Crystal & Symmetry & measured & Method & Remark & Result \\
\hline
Gd(SH)S & P21/m & - & r2SCAN+rVV10 & - & largest atomic moment 6.97 μB; magnetisation 0.00 T; lead of parallel spins over the best other order -2 meV per magnetic atom \\
MoBe8Sn4Si3As16 & I-4 & - & HSEsol & - & largest atomic moment 1.35 μB; magnetisation 0.04 T \\
ScIr2O6 & P21/m & - & r2SCAN meta-GGA & the magnetic order is undecided & largest atomic moment 0.20 μB; magnetisation 0.00 T; lead of parallel spins over the best other order -1 meV per magnetic atom \\
MnGe2Se4 & R-3m & - & r2SCAN meta-GGA & - & largest atomic moment 3.85 μB; magnetisation 0.00 T; size of the spin polarisation at Fermi level 0.00 %; lead of parallel spins over the best other order -35 meV per magnetic atom \\
PuCu4Ga & Cmmm & - & r2SCAN meta-GGA & the magnetic order is undecided & largest atomic moment 4.89 μB; magnetisation 0.71 T; size of the spin polarisation at Fermi level 23 %; lead of parallel spins over the best other order 1 meV per magnetic atom \\
mullite-type PrMn2O5 & - & - & HSE06 hybrid DFT & 4f moments left out & largest atomic moment 3.26 μB; magnetisation 0.00 T; lead of parallel spins over the best other order -11 meV per magnetic atom \\
HfMn4P2 & P42/mnm & - & r2SCAN meta-GGA & - & largest atomic moment 2.28 μB; magnetisation 0.00 T; size of the spin polarisation at Fermi level 0.00 %; lead of parallel spins over the best other order -97 meV per magnetic atom \\
Y2GaSi & P21/m & - & r2SCAN+rVV10 & the magnetic order is undecided & largest atomic moment 0.10 μB; magnetisation 0.00 T; size of the spin polarisation at Fermi level 0.00 %; lead of parallel spins over the best other order -4 meV per magnetic atom \\
LaFe12O19 & P63/mmc & - & r2SCAN+U & - & largest atomic moment 3.93 μB; magnetisation 0.64 T; lead of parallel spins over the best other order -209 meV per magnetic atom \\
CaLa17Sc6O36 & P1 & - & HSE06 hybrid DFT & the magnetic order is undecided & largest atomic moment 0.78 μB; magnetisation 0.01 T \\
MgMnGe & P4/nmm & ordered moment = 3.3 μB (powder, for Mn, 2 K, neutron diffraction) & r2SCAN meta-GGA & - & largest atomic moment 3.58 μB; magnetisation 0.00 T; size of the spin polarisation at Fermi level 0.00 %; lead of parallel spins over the best other order -151 meV per magnetic atom \\
CeFeSi & P4/nmm & - & r2SCAN meta-GGA & - & largest atomic moment 1.48 μB; magnetisation 0.00 T; size of the spin polarisation at Fermi level 0.00 % \\